Simulation summary

| compound | space group | case | method | remark | result | expt. |
|---|---|---|---|---|---|---|
| Zr2NbCN2 | P-3m1 | - | PBEsol | - | calculated band-gap energy 0.00 eV | - |
| W2Ag | Fmmm | - | PBE | - | density of states within about 0.2 eV of the Fermi energy 0.699 states/eV per atom; avg. Fermi velocity vF 5.188 10⁵ m/s | - |
| trigonal Ga5AlN5Sb | P3m1 | - | PET-OMat-S (machine-learned potential) | - | average volume per atom 14.1 Å3/atom | - |
| rhombohedral Ti4CrN5 | R-3m | - | MACE-MPA-0 (machine-learned potential) | - | average volume per atom 9.3 Å3/atom | - |
| tetragonal Ca2MnCuO6 | P4/mmm | - | PET-OMat-S (machine-learned potential) | without LO-TO splitting | ω_max(Γ) 615 cm⁻¹ | - |
| tetragonal CsAuCl3 perovskite | - | +2.4% uniaxial strain along [001] | PBEsol | - | minimum optical phonon frequency ω_min at the Γ point (imaginary modes negative) 32.05 cm⁻¹ | - |
| cubic La2Zr2O7 (lanthanum zirconate) | Fd-3m | +3% uniaxial strain along [001] | PET-MAD-S 1.6 (machine-learned potential) | - | average volume per atom 14.5 Å3/atom | unstrained La2Zr2O7 (Fd-3m): volume = 14.35 Å³/atom (diffraction) |
| monoclinic SnGeSi10 | Cm | +1.2% biaxial strain in the (001) plane | PBEsol | doubtful: the gap is so narrow that the bands may be inverted | harmonic average of the effective mass of holes over crystal directions 0.189 mₑ | - |
| CuRh2O4 | Fd-3m | +1.5% uniaxial strain along [110] | PBEsol | - | maximum local spin moment 0.225 Bohr magnetons; E(ε) − E(0) 0.582 meV/atom | unstrained CuRh2O4 (tetragonally distorted spinel, I41/amd): ordered moment = 0.56 μB (powder, for Cu, 4 K, neutron scattering) |
| GeSb2Te4 (GST124) | - | 2D form | HSE06@PBE | - | calculated band-gap energy 0.72 eV | - |
| NbV3O8 | Pmmm | +4.5% shear strain between [100] and [010] | SevenNet-0 (machine-learned potential) | - | E(ε) − E(0) 1.839 meV/atom; shear stress σs 1.588 GPa | - |
| wurtzite indium(III) arsenide | - | - | PET-MAD-S 1.6 (machine-learned potential) | - | C44 22.57 GPa; ν (Hill average) 0.294; Vickers hardness (empirical model) 4.055 GPa; longitudinal acoustic velocity (polycrystalline average) 4.076 km/s; transverse acoustic velocity vT in polycrystalline form 2.201 km/s; Debye temperature from elastic wave velocities 239.7 K | InAs (F-43m): Poisson's ratio = 0.3, longitudinal speed of sound = 4.2 km/s, transverse speed of sound = 2.35 km/s; InAs (cubic, F-43m): Debye temperature = 251 K; InAs (sphalerite, F-43m): Vickers hardness = 3.3 GPa |
| Zr2HfSnTe8 | - | 2D form, +0.8% biaxial strain in its plane | MACE-MPA-0 (machine-learned potential) | - | E(ε) − E(0) 0.840 meV/atom; mean in-plane 2D stress (positive = tensile) 0.334 N/m | - |
| rhombohedral NiPt | R-3m | +2% biaxial strain in the (0001) plane | SCAN | - | magnetization M 0.60 μB/atom | unstrained NiPt (disordered, Fm-3m): saturation moment per atom = 0.25 μB (disordered, vibrating sample magnetometer) |
| monoclinic Cd3ZnSe4 | Pm | - | LDA | - | CBM effective mass 0.04 mₑ | - |
| GaS (gallium(II) sulfide) | - | 2D form, +1.5% biaxial strain in its plane | PBEsol | - | ionization energy 6.13 eV | - |